DFT results

compound & space group & system & theory & remark & result & measured \\
\hline
AsFCl2 & Cm & - & r2SCAN+D3(BJ) & doubtful: it relaxed to a cell whose proportions differ from the given one's by over 8% & B0 9 GPa & - \\
VWMoPd & P4/nmm & - & HSE06 & - & density of electronic states g(E) within roughly 0.4 eV on either side of the Fermi level 0.531 states/eV per atom & - \\
copper cadmium germanium sulfide & Aem2 & - & r2SCAN & - & cell volume per atom 20 Å^3/atom & Cu2CdGeS4 (Pmn21): volume = 19.85 Å³/atom (diffraction) \\
TaMo6Cr & Cmmm & - & HSE06 & - & calculated energy gap 0.0 eV & - \\
K2PdF3Br & Amm2 & - & PBEsol & - & length of lattice vector a 3.652 angstrom; b-axis lattice constant 9.885 angstrom; lattice constant c 7.736 angstrom; volumetric mass density 3.824 g cm⁻³; ⟨dNN⟩ 2.238 angstrom & - \\
Fe3In & Pm-3n & in the Fe3Cd lattice & v2-sregTM & - & net magnetic moment μ 1.8 μ_B/atom & - \\
TaVPt2Se8 & P-1 & - & optB88-vdW & - & calculated energy gap 0.0 eV & - \\
Sc2GeCl2 & R-3m & - & rev-vdW-DF2 & - & heat of formation -1.7 eV/atom & - \\
FeSi-type chromium monogermanide & - & under uniaxial strain of +1.5% in the [111] direction & PBEsol & - & length of lattice vector a 4.712 angstrom; volumetric mass density 7.912 g cm⁻³; ⟨dNN⟩ 2.384 angstrom; minimum first-shell distance around Cr 2.378 angstrom; longest Cr bond length in the first coordination shell 2.928 angstrom; ⟨ε⊥⟩ -0.371 % & unstrained CrGe (P213): a = 4.798 Å \\
Cu2CdGeTe4 & I-42m & - & PBEsol & - & cell volume per atom 28 Å^3/atom & - \\
Ti6Y2N & P-3m1 & external pressure of 4.5 GPa & PBEsol & - & density of electronic states g(E) within roughly 0.2 eV on either side of the Fermi level 1.084 states/eV per atom & - \\
Ga2Al2N3As & Cm & in the Ga2Al2N3P lattice & PBEsol & - & density of electronic states g(E) within roughly 0.2 eV on either side of the Fermi level 0.070 states/eV per atom & - \\
TiSiGe & Amm2 & -0.75% biaxial strain parallel to (010) & r2SCAN & - & length of lattice vector a 3.587 angstrom; b-axis lattice constant 3.606 angstrom; lattice constant c 13.89 angstrom; volumetric mass density 5.495 g cm⁻³; ⟨dNN⟩ 2.536 angstrom; minimum first-shell distance around Ge 2.448 angstrom & - \\
B2 PdIn & - & (110) in-plane biaxial strain of +3.6%, no out-of-plane cell relaxation & GAM & - & reflectance at 589 nm 54.52 %; RI at 589 nm 2.027; k (589 nm) 2.944; RI at 193 nm 1.032; k (193 nm) 1.951 & - \\
Ba2Ag2Te2Se & C2/m & - & M08-SO & - & calculated Eg^dir 3.391 eV & - \\
Tb3ZrP4 & Cmmm & - & PET-OMat-S (machine-learned potential) & - & B0 98 GPa & - \\
FeCo2PtN & P4/mmm & (001) in-plane biaxial strain of +2%, no out-of-plane cell relaxation & LDA & - & density of electronic states g(E) within roughly 0.2 eV on either side of the Fermi level 0.995 states/eV per atom; spin polarization near the Fermi level -53.93 %; largest local magnetic moment (spin contribution) 2.393 Bohr magnetons; strain energy 16.15 meV atom⁻¹; average in-plane normal stress (+ tensile, − compressive) 12.02 GPa & - \\
Sc3BiO7 & Cmcm & - & SevenNet-0 (machine-learned potential) & - & B0 153 GPa & - \\
potassium hexabromostannate & I4/m & - & PET-OMat-S+D3(BJ) (machine-learned potential) & - & cell volume per atom 32 Å^3/atom & - \\
RbGaTe2 & Ama2 & - & LDA & - & average electron effective mass 0.72 m_e & - \\
delafossite YCuO2 & R-3m & +1% biaxial strain parallel to (0001) & HSE06 & - & average electron effective mass 0.67 m_e & - \\
LaY3Si4 & Cm & 39% unlike-species pairs, Cm ordering & PBEsol & - & cell volume per atom 22 Å^3/atom & - \\
RbAuSe & Cmcm & +1% biaxial strain in the (001) plane & PBEsol & - & calculated Eg^dir 1.938 eV & - \\
C3H12GaN & R3m & - & HSE06+D3 & without LO-TO splitting & top zone-centre optical mode 3150 cm⁻¹ & - \\